Compound & expt. & Theory & Volume [Å³ per atom] \\
\hline
6H-CoBa3Sb2O9 & volume = 14.29 Å³/atom (diffraction) & r²SCAN+U & 14 \\